Simulation summary

CsRbMgCd2Te4 [P212121] | r2SCAN+rVV10 | shear modulus: 5 GPa | E: 15 GPa
AgZn2InS4 [I-4], carriers: holes | HSE06 | min[E_VB1(k) − E_VB2(k)] for the top two valence bands near the VBM (HSE06): 0.01 eV
La2(SeO3)3 [Pnma], temperature: 300 | Boltzmann equation in PET-MAD, on a structure that the potential relaxed and DFT didn't | average phonon thermal conductivity at 300 K from Boltzmann transport with an ML potential: 1.01 W m⁻¹ K⁻¹ | lattice thermal conductivity along the most conductive direction at 300 K from the Boltzmann transport equation with a machine-learned potential: 1.42 W m⁻¹ K⁻¹ | smallest principal value of the MLIP-based BTE lattice thermal conductivity tensor at 300 K: 0.78 W m⁻¹ K⁻¹ | lattice thermal conductivity anisotropy ratio κ_max/κ_min at 300 K (BTE, machine-learned potential): 1.83 | average lattice thermal conductivity without isotope scattering at 300 K from the Boltzmann transport equation with a machine-learned interatomic potential: 1.01 W m⁻¹ K⁻¹ | mode-averaged relative phonon linewidth ⟨Γ/ω⟩ (MLFF + BTE, 300 K): 3.86 %
Y2MnO5 [C2/m] | r2SCAN (remark: the magnetic order is undecided) | max. atomic moment: 2.53 μB | volume magnetization μ0M: 0.34 T | FM stabilisation energy against the most favourable competing order: 0.0 meV per magnetic atom
Li2WSiN4 [I-4] | r2SCAN | shear modulus: 65 GPa | E: 159 GPa
HgTe [F-43m] | derived from Boltzmann transport at a constant relaxation time (r2SCAN's bands fitted to HSE06's, with spin-orbit coupling), and from Boltzmann transport with scattering in proportion to the density of states (r2SCAN's bands fitted to HSE06's, with spin-orbit coupling) | S (undoped, T = 300 K, consensus of the CRTA and DOS scattering models): -61 μV K⁻¹
ordered Hf0.5Zr0.5O2 [P2/c] | r2SCAN | electronic part of the relative permittivity (εel): 4.54 | lowest optical phonon frequency at Γ: 112 cm⁻¹ | ω_max(Γ) with LO–TO splitting: 777 cm⁻¹ | average polar-mode frequency ⟨ω⟩: 237 cm⁻¹
hexagonal La2O2S | r2SCAN+rVV10 | ΔHf: -3.50 eV per atom [measured: formation enthalpy -1724 kJ/mol, or -3.573 eV/atom (powder, average of compiled experimental values)]
C49 TiSi2 [Cmcm] | r2SCAN | net magnetic moment μ: 0.00 μB/atom
W5ReC6 [P-62m] | r2SCAN | average volume per atom: 10.3 Å³ per atom
Mn3Al2Si4 [I4/mmm] | r2SCAN (remark: the magnetic order is undecided) | max. atomic moment: 1.07 μB | volume magnetization μ0M: 0.11 T | absolute DOS spin polarization at EF: 79 % | FM stabilisation energy against the most favourable competing order: 0.5 meV per magnetic atom
CaMg8Ag4(112) surface [I4/mmm] | r2SCAN | surface energy γ: 0.92 J/m²